PBE run on BaCd2P2 in P-3m1, +1.6% biaxial strain in the (0001) plane finished: hole mass (harmonic mean over directions) = 0.181 m_e, energy relative to the unstrained cell = 4.227 meV/atom, mean in-plane stress, positive in tension = 1.605 GPa
PBEsol run on rutile-type CrO₂, (110)-plane biaxial strain: -2.4% finished: magnetic moment = 0.67 μB/atom [experiment: unstrained CrO2 (P42/mnm): saturation moment per atom 0.69 μB (0 K)]
LDA run on BiGeSbTe₄, 2D form, uniaxial strain εyy = -1%, y in-plane and ⊥ shortest lattice vector (remark: doubtful) finished: ionization potential = 5.48 eV
GLLB-SC run on β-NaS in P6₃/mmc, (0001)-plane biaxial strain: +1% (remark: doubtful) finished: hole mass (harmonic mean over directions) = 1.292 m_e
LDA run on zirconium sulfide ZrS in P4/nmm finished: lattice constant a = 3.560 Å, lattice constant c = 5.372 Å, density = 6.014 g/cm³, mean distance to the nearest neighbour = 2.580 Å, shortest distance from Zr to its first shell of neighbours = 2.580 Å, longest distance from Zr to its first shell of neighbours = 2.742 Å [experiment: a = 3.55, c = 6.31 Å (diffraction)]
PBE+D3(BJ) run on cadmium telluride CdTe (remark: without LO-TO splitting) finished: highest zone-center phonon = 142 cm-1 [experiment: highest zone-centre phonon 141 cm⁻¹ (Raman scattering)]
MACE-MPA-0 (machine-learned potential) run on Ge₃S₂Se in P-3m1 finished: bulk modulus = 67 GPa
PBE run on O₆SbSr₂V in Pm, -2% axial strain in the [100] direction finished: density of states within about 0.2 eV of the Fermi level = 0.193 states/eV per atom, spin polarisation near the Fermi level = 75.27 %, largest spin moment on one atom = 0.641 μB, energy relative to the unstrained cell = 1.744 meV/atom, uniaxial stress, positive in tension = -1.548 GPa
LDA run on BP, 2D form (remark: without LO-TO splitting) finished: highest zone-center phonon = 985 cm-1
PBEsol run on ScHfCo₂ intermetallic in Pm-3m (remark: doubtful: it includes the strain energy of another functional's geometry) finished: energy relative to the Fm-3m order = -3.906 meV/atom
PET-OMAD-S (machine-learned potential) run on strontium cadmium lead telluride Sr₄Cd₄Pb₃Te₃ in Cm finished: volume = 31.7 Å³/atom
rev-vdW-DF2 run on cadmium scandium oxide Cd₂Sc₂O₅ in P-3m1, at 4 GPa finished: volume = 12.4 Å³/atom
PBEsol run on tungsten gallium aluminum carbide W₄GaAlC₂ in P-6m2, -0.5% axial strain in the [0001] direction finished: mean transverse strain = 0.209 %
PBEsol run on hafnium tantalum carbide HfTaC₂ in R-3m, +0.8% axial strain in the [1-100] direction finished: density of states within about 0.2 eV of the Fermi level = 0.279 states/eV per atom, mean Fermi velocity = 7.433 10⁵ m/s
r2SCAN run on TiGa3O6 in R3 finished: density of states within about 0.2 eV of the Fermi level = 0.384 states/eV per atom, spin polarisation near the Fermi level = 97.07 %, largest spin moment on one atom = 0.852 μB
PBEsol run on platinum silicide PtSi in Pm-3m, at 12 GPa finished: density = 13.77 g/cm³, mean distance to the nearest neighbour = 2.595 Å, shortest distance from Pt to another atom = 2.595 Å [experiment: PtSi (MnP type, Pnma) at ambient pressure: density 12.394 g/cm³ (X-ray density)]